First-principles data

ScIrSi3 (space group I4mm) / r2SCAN meta-GGA / ab-plane ρ × λ 20.16 10⁻¹⁶ Ω m² / ρλ along the c-axis 18.56 10⁻¹⁶ Ω m² / ν_VRH 0.352 / longitudinal sound speed in the polycrystalline material 5.505 km/s / transverse sound velocity v_t of the polycrystalline aggregate 2.631 km/s / Debye temperature Θ_D from the average sound velocity 348.2 K
GeHfNi (space group F-43m) / DFT (PBE) / volume per atom 16.8 Å3/atom
InTe-II / DFT (PBEsol) / lattice parameter a 6.161 Å / crystallographic density D_x 6.885 g/cm^3 / average nearest-neighbour interatomic distance 3.081 Å [measured: a = 6.16 Å (diffraction); InTe (I4/mcm): density = 6.29 g/cm³ (298 K)]
N2NaTa (space group R-3m) / DFT (PBEsol) / computed direct band gap 1.853 eV
cubic Li2S, uniaxially strained by -1% along [111] / DFT (PBE) / volume per atom 15.4 Å3/atom [measured: unstrained Li2S (Fm-3m): volume = 15.62 Å³/atom (diffraction)]
C2SiTi (space group R3m), uniaxially strained by +2% along [1-100] / DFT (PBEsol) / average transverse strain -0.461 %
CHfNZr (space group P4/mmm) / PET-OMat-S (machine-learned potential) (remark: without LO-TO splitting) / highest optical phonon frequency at Γ 540 cm-1
SnSi3 (space group P3m1) / r2SCAN meta-GGA / volume per atom 23.5 Å3/atom
rock-salt LiBr (space group Fm-3m) / PBE+D3(BJ) / volume per atom 19.7 Å3/atom [measured: volume = 20.81 Å³/atom (diffraction)]
cubic perovskite CdCsF3 (space group Pm-3m) / WC / volume per atom 17.4 Å3/atom
ordered Na1.5Li1.5Sb (space group P-6m2) / PET-OMAD-S (machine-learned potential) / compression modulus 22 GPa
P2Rh2Sr (space group I4/mmm) / MACE-MPA-0 (machine-learned potential) / volume per atom 19.0 Å3/atom
CoRuAl2 (space group P4/mmm), 1 + 1 superlattice / r2SCAN meta-GGA / volume per atom 12.3 Å3/atom
NbVC (space group P3m1) / r2SCAN meta-GGA / volume per atom 12.5 Å3/atom
fcc Ti / DFT (PBEsol) / electronic density of states near the Fermi level (within about 0.2 eV) 1.635 states/eV per atom / mean Fermi velocity ⟨v_F⟩ 3.605 10⁵ m/s / Drude ħω_p (rms average over x, y and z) 6.023 eV / direction-averaged ρλ 5.262 10⁻¹⁶ Ω m² [measured: Ti (P63/mmc): plasma energy = 2.52 eV (Drude fit by eye to infrared optical constants)]
AlAsBN (space group R3m), under biaxial strain of -3% in the (0001) plane, other dimensions fixed / DFT (PBEsol) / strain energy 30.58 meV/atom / ⟨σ_∥⟩ (tension positive) -13.61 GPa
CGaTa2 MAX phase / DFT (PBEsol) / electronic density of states near the Fermi level (within about 0.2 eV) 0.379 states/eV per atom
ordered Ta0.5Nb0.5 (space group P4/nmm) / DFT (PBEsol) / heat of formation -0.01 eV atom⁻¹
Bi2O2Se (space group I4/mmm) / DFT (PBE) / hole effective mass m_h* harmonically averaged over directions 0.490 m_e [measured: hole mass = 0.3 m_e (single crystal, transverse, ARPES)]
FeP2 (space group Pnnm), with the lattice vectors of RuP2 / DFT (PBEsol) (remark: doubtful: the gap is so narrow that the bands may be inverted) / hole effective mass m_h* harmonically averaged over directions 2.250 m_e
AlN, under biaxial strain of +2.4% in the (0001) plane / GW (G0W0@PBE) / computed band-gap energy 5.21 eV [measured: unstrained AlN (2H, P63mc): band gap = 6.2 eV (direct)]
macedonite (O3PbTi) / r2SCAN meta-GGA / computed band-gap energy 2.12 eV
CLi2N2 (space group I4/mmm), under biaxial strain of +3% in the (001) plane, other dimensions fixed / DFT (PBEsol) / average nearest-neighbour interatomic distance 1.584 Å / minimum distance from N to its nearest neighbors 1.238 Å / largest N–ligand distance in the first coordination shell 1.238 Å
B1 HK / DFT-LDA / volume per atom 20.4 Å3/atom [measured: volume = 23.15 Å³/atom (diffraction)]